Crystal & Space group & System & Method & Result & expt. \\
\hline
cubic InP & No. 216 & - & DFT-r2SCAN & calculated band-gap energy 1.04 eV & band gap = 1.34 eV (zincblende, 300 K, direct) \\
NbS & No. 187 & +1% biaxial strain in the (10-10) plane & r2SCAN+rVV10 & V/N 15.7 Å³ per atom & unstrained NbS (P-6m2): volume = 15.55 Å³/atom (diffraction) \\
B3As2Sb & No. 156 & -2.25% biaxial strain in the (10-10) plane, other dimensions held & TASK & calculated band-gap energy 0.79 eV & - \\
PdNiGaAl & No. 99 & - & DFT-PBEsol & compression modulus 171 GPa & - \\